DFT results

Cd₂Mg₃CaP₄ (P3̄m1, #164) by hybrid DFT (HSE06) -> theoretical bandgap energy 1.8 eV
Zr₂Fe₅MnF₂₅ (Pmm2, #25) by DFT (r2SCAN) -> largest local moment 3.96 Bohr magnetons, magnetic polarization J 0.00 T, absolute spin polarisation at the Fermi level 2 %, energy advantage of parallel spin alignment over the best alternative arrangement -109 meV per magnetic atom
Na4SiSe4 (P-421c) by DFT (r2SCAN) -> mean atomic volume 25 Å^3/atom [measured: Na4SiSe4 (Pnma): volume 25.83 Å³/atom (294 K, diffraction)]
PdPbCl₆ (R3̄m, #166) by r2SCAN+rVV10 -> mean atomic volume 26 Å^3/atom
Pb₄LiCs₃ (Cmcm, #63) by DFT (r2SCAN) -> theoretical density 5.38 g/cm3, energy above the convex hull of competing phases 28 meV atom⁻¹, cohesive energy (E_coh) 2.24 eV atom⁻¹
ThNiP (P213) by DFT (r2SCAN) -> formation energy -1.0 eV atom⁻¹
MnCuTeO₆ (P1, #1) by r2SCAN+U -> theoretical density 5.49 g/cm3, energy above the convex hull of competing phases 41 meV atom⁻¹
Cs2Rb7I9 (Amm2) by DFT (r2SCAN) -> theoretical density 3.19 g/cm3, cohesive energy (E_coh) 2.68 eV atom⁻¹